rhombohedral WTi$_{4}$C$_{5}$ (space group R$\bar{3}$m) by DFT (PBE) → unit cell dimension a 3.065 Å, unit-cell edge length c 37.72 Å, density 7.068 g/cc, average nearest-neighbour interatomic distance 2.164 Å
orthorhombic PdNiSi$_{2}$ (space group Pmn2$_{1}$) by SCAN (remark: doubtful: it includes the strain energy of another functional's geometry) → E$_{f}$ -0.50 eV atom⁻¹
BaFe4Sb12 (space group Im-3) by DFT (PBE) → highest spin magnetic moment among all atomic sites 0.580 μ_B
trigonal MgCdZn$_{2}$Te$_{4}$ (space group P3m1) by WC → E$_{f}$ -0.41 eV atom⁻¹
Ga2B3N4P (space group R3m) by r2SCAN+rVV10 → near-Fermi-level density of states (DOS, window half-width ≈ 0.2 eV) 0.139 states/eV per atom
TaWCO (space group P3m1) by DFT (PBE) → E$_{f}$ -0.50 eV atom⁻¹
trigonal PbMgSe$_{2}$ (space group P3m1) by DFT-LDA → calculated band gap E$_{g}$ 0.73 eV
InGaNAs (space group P3m1), +3.6% uniaxial strain along [1-100] by AM05 → volume per atom 19.4 Å3/atom
monoclinic CdZnSe$_{2}$ (space group Cm) by DFT (PBEsol) → shortest center-to-vertex distance in the Se coordination polyhedron 2.430 Å, longest Se–X distance (X = first-shell neighbor) 2.642 Å
tetragonal FeCo$_{2}$Ni (space group P4/mmm), (100) in-plane biaxial strain of -1% by DFT (PBEsol) → volume per atom 10.5 Å3/atom
MnCo2Pd (space group P4mm) by optB86b-vdW → near-Fermi-level density of states (DOS, window half-width ≈ 0.2 eV) 0.771 states/eV per atom, Fermi-surface average of v$_{F}$ 2.945 10⁵ m/s, spin polarization near the Fermi level -50.31 %, highest spin magnetic moment among all atomic sites 3.463 μ_B
monoclinic Pb$_{4}$SiGe$_{3}$ (space group Pm) by PET-OMat-S (machine-learned potential) → E$_{f}$ 0.30 eV atom⁻¹
monoclinic Y$_{2}$HfSiO$_{7}$ (space group Cm) by MACE-MPA-0 (machine-learned potential) → isotropic shear modulus μ (Hill approximation) 36.29 GPa, polycrystalline Young's modulus (Hill) 97.72 GPa
Bi2FeAlO6 (space group P4/mmm) by DFT (PBEsol) → volume per atom 10.7 Å3/atom
hexagonal KSr$_{2}$AsCl$_{2}$ (space group P$\bar{6}$m2) by PBE+D3(BJ) → volume per atom 31.1 Å3/atom
cubic CoPt (space group Pm$\bar{3}$m), cell parameters taken from CoTi by PW91 → near-Fermi-level density of states (DOS, window half-width ≈ 0.2 eV) 1.761 states/eV per atom, Fermi-surface average of v$_{F}$ 2.268 10⁵ m/s, spin polarization near the Fermi level -80.39 %, highest spin magnetic moment among all atomic sites 1.867 μ_B; vs measured: unstrained CoPt (CuAuI type, P4/mmm): ordered moment = 1.6 μB (for Co, atomically ordered)
anatase hafnia by SevenNet-0 (machine-learned potential) → volume per atom 14.2 Å3/atom; vs measured: HfO2 (P21/c): volume = 11.53 Å³/atom (diffraction)
hexagonal Ni2In (space group P63/mmc) by PET-OMAD-S (machine-learned potential) → volume per atom 13.5 Å3/atom; vs measured: volume = 13.56 Å³/atom (diffraction)
monoclinic ZrTiGeSi$_{3}$ (space group C2) by DFT (PBEsol) → near-Fermi-level density of states (DOS, window half-width ≈ 0.2 eV) 0.358 states/eV per atom
rhombohedral Zn$_{2}$Ga$_{3}$AlO$_{8}$ (space group R$\bar{3}$m), (0001) in-plane biaxial strain of +0.75% by DFT (PBEsol) (remark: doubtful) → directionally averaged hole effective mass (harmonic mean) 2.005 m_e
orthorhombic CdBeSeTe (space group Pmm2) by DFT-LDA (remark: without LO-TO splitting) → highest optical phonon frequency at Γ 471 cm-1
MnPdPtNi (space group Pmmm), at 8 GPa by DFT (PBE) → unit cell dimension a 3.658 Å, b-axis length 3.803 Å, unit-cell edge length c 3.835 Å, density 12.92 g/cc, average nearest-neighbour interatomic distance 2.639 Å, shortest center-to-vertex distance in the Pt coordination polyhedron 2.639 Å
hexagonal niobium mononitride (space group P6$_{3}$mc) by AM05 → N(E$_{F}$) 0.286 states/eV per atom, Fermi-surface average of v$_{F}$ 3.202 10⁵ m/s, total-energy difference E − E_P63/mmc 425.8 meV/atom
tetragonal VMoZn$_{6}$ (space group P4/mmm), (100)-plane biaxial strain: +2.4%, cell clamped out of plane by DFT (PBEsol) → average nearest-neighbour interatomic distance 2.686 Å, shortest center-to-vertex distance in the V coordination polyhedron 2.681 Å, longest V–X distance (X = first-shell neighbor) 2.715 Å
orthorhombic SnMgSSe (space group Pmm2), cell parameters taken from PbMgSSe by r2SCAN meta-GGA (remark: doubtful) → directionally averaged hole effective mass (harmonic mean) 0.503 m_e
trigonal MnFeNi (space group P3m1), uniaxial strain ∥ [0001]: -1.5% by optB88-vdW → near-Fermi-level density of states (DOS, window half-width ≈ 0.2 eV) 1.351 states/eV per atom, Fermi-surface average of v$_{F}$ 2.698 10⁵ m/s, strain energy per atom 3.302 meV/atom, uniaxial stress σ (positive in tension) -6.736 GPa
hexagonal CeAuSn (space group P6$_{3}$mc) by PBE+D3 (remark: doubtful: it includes the strain energy of another functional's geometry) → E$_{f}$ -0.71 eV atom⁻¹
hexagonal Mn$_{3}$Ge (space group P6$_{3}$/mmc) by AM05 → highest spin magnetic moment among all atomic sites 1.425 μ_B; vs measured: ordered moment = 2.2 μB (for Mn, give or take 0.1, at 10 K, by polarised neutron diffraction, on a single crystal)
cubic RuGe (space group Pm$\bar{3}$m) by PET-OMat-S (machine-learned potential) → isotropic shear modulus μ (Hill approximation) 66.63 GPa, polycrystalline Young's modulus (Hill) 179.9 GPa, elastic tensor component C$_{11}$ 375.7 GPa, elastic tensor component C$_{12}$ 113.0 GPa, elastic tensor component C$_{44}$ 40.74 GPa, Poisson's ratio from the Hill-averaged bulk and shear moduli 0.350
orthorhombic AuAg (space group Pmmn) by DFT (PBE) → volume per atom 17.8 Å3/atom
trigonal TiTaNbC$_{3}$ (space group P$\bar{3}$m1), P$\bar{3}$m1 site ordering, fraction of unlike pairs = 0% by PET-OMat-S (machine-learned potential) → volume per atom 11.0 Å3/atom
Ni (space group Fm-3m) by TPSS → calculated band gap E$_{g}$ 0.00 eV; vs measured: band gap = 0 eV (a metal, no gap)